Simulation summary

chalcopyrite MgSiAs2 by PET-OMat-S (machine-learned potential) => volume 24.1 Å³/atom
orthorhombic Sr2HfTiO6 [Amm2], +1.5% equibiaxial strain in (001) by PET-OMat-S+D3(BJ) (machine-learned potential) => volume 13.4 Å³/atom
orthorhombic InGaTe2 [I222], +2% equibiaxial strain in (100) by PBE => longest distance from In to its first shell of neighbours 3.636 Å, strain normal to the (100) plane -0.885 %
NaSb2 [Fd-3m] by PET-OMAD-S (machine-learned potential) => volume 29.2 Å³/atom
orthorhombic Ta2O5 [Cmmm] by revPBE => calculated band gap 2.23 eV [experiment: Ta2O5 (phase not stated): band gap = 4.0 eV (approximate)]
tetragonal PbTiO3 [P4mm] by PBE+U => volume 14.1 Å³/atom [experiment: volume = 12.62 Å³/atom (298 K, diffraction)]
monoclinic TiGe3O8 [C2/m] by PBE => density 5.447 g/cm³, mean distance to the nearest neighbour 1.912 Å, lattice constant a 9.042 Å, lattice constant b 5.871 Å, lattice constant c 4.523 Å, β of the conventional cell 90.19 °
rhombohedral ScAlO3 [R32] by LDA => shear modulus (Hill average) 111.5 GPa, Young's modulus (Hill average) 287.2 GPa, elastic constant C11 399.4 GPa, elastic constant C12 174.0 GPa, elastic constant C13 141.2 GPa [experiment: ScAlO3 (perovskite, Pnma): shear modulus = 140 GPa (isotropic aggregate value)]
orthorhombic SbNbO4 [Cmmm] by LDA => calculated smallest direct gap 0.363 eV [experiment: SbNbO4 (Pna21): band gap = 3.12 eV (powder)]
NiAs-type CrTe by PBE => magnetic moment 1.93 μB/atom [experiment: saturation moment per atom = 1.25 μB (0 K)]
cubic HfNiGe [F-43m], +1% equibiaxial strain in (001) by PBEsol => volume 16.3 Å³/atom
orthorhombic GaB5N4P2 [Amm2] by LDA (remark: doubtful: it includes the strain energy of another functional's geometry) => formation energy -0.22 eV/atom